Calculated properties

PBE run on Sc2GaAl (Cmmm) finished: average DOS within approximately ±0.2 eV of the Fermi level = 0.561 states/eV per atom, avg. Fermi velocity vF = 3.138 10⁵ m/s
PBE run on TaS2, two-dimensional crystal, +3.2% biaxial strain in its plane finished: vacuum work function = 5.1 eV
PBE run on Mo2ReS5Se, two-dimensional crystal finished: formation enthalpy = -0.6 eV/atom
PBE run on tetragonal CsO2, at 2 GPa finished: atomic volume = 22 Å³ per atom [observed: CsO2 (I4/mmm) at ambient pressure: volume 24.55 Å³/atom (diffraction)]
PBE run on rock-salt ZrC (Fm-3m) finished: average DOS within approximately ±0.2 eV of the Fermi level = 0.154 states/eV per atom, avg. Fermi velocity vF = 5.605 10⁵ m/s, GH = 163.5 GPa, polycrystalline Young's modulus (Hill) = 394.1 GPa, elastic stiffness coefficient c11 = 462.2 GPa, elastic stiffness coefficient c12 = 103.3 GPa [observed: shear modulus 165 GPa (NaCl type), Young's modulus 400 GPa (298 K), C11 472 GPa (rock salt, single crystal), C12 98.7 GPa (rock salt, single crystal)]
PBEsol run on Ba3SeTe2 (P-6m2) (remark: without LO-TO splitting) finished: maximum zone-center phonon frequency (no LO-TO splitting) = 141 cm-1
PET-OMat-S (machine-learned potential) run on Fe6Co (C2/m), -0.8% biaxial strain in the (001) plane finished: atomic volume = 11 Å³ per atom
PET-OMat-S+D3(BJ) (machine-learned potential) run on Zr2Se3S (Cm), -0.5% biaxial strain in the (100) plane finished: E_strained − E_unstrained = 0.517 meV atom⁻¹, mean biaxial stress (tension positive) = -0.694 GPa
optB88-vdW run on HfTi4Se10 (P-3m1), -2.4% biaxial strain in the (0001) plane finished: average DOS within approximately ±0.4 eV of the Fermi level = 0.279 states/eV per atom, E_strained − E_unstrained = 11.45 meV atom⁻¹, mean biaxial stress (tension positive) = -3.366 GPa
GLLB-SC run on cubic perovskite BaTiO3 finished: me* = 0.77 m_0 [observed: BaTiO3 (P4mm): electron mass 6.5 m_e (n-type)]
r2SCAN run on MnS2 (Pnnm), +1.5% uniaxial strain along [100], other dimensions held finished: calculated bandgap = 0.0 eV [observed: unstrained MnS2 (Pa-3): band gap 2.0 eV (approximate value quoted from Zhou et al.)]
GFN1-xTB (tight binding) run on TaNb3S8 (P-6m2) (remark: doubtful: it relaxed to a cell whose proportions differ from the given one's by over 8%) finished: average DOS within approximately ±0.4 eV of the Fermi level = 0.903 states/eV per atom
r2SCAN run on HfSi5C6 (P3m1) finished: me* = 1.03 m_0
vdW-DF-cx run on LuVHg (Fmm2), -2% biaxial strain in the (010) plane finished: maximum site-projected spin moment = 2.661 μB
PBE+D3(BJ) run on AuGaTe2 (P4/nmm) (remark: doubtful) finished: average DOS within approximately ±0.2 eV of the Fermi level = 0.373 states/eV per atom
PBE run on Pd4Co2Si3 (Amm2), spins ferromagnetic finished: atomic volume = 13 Å³ per atom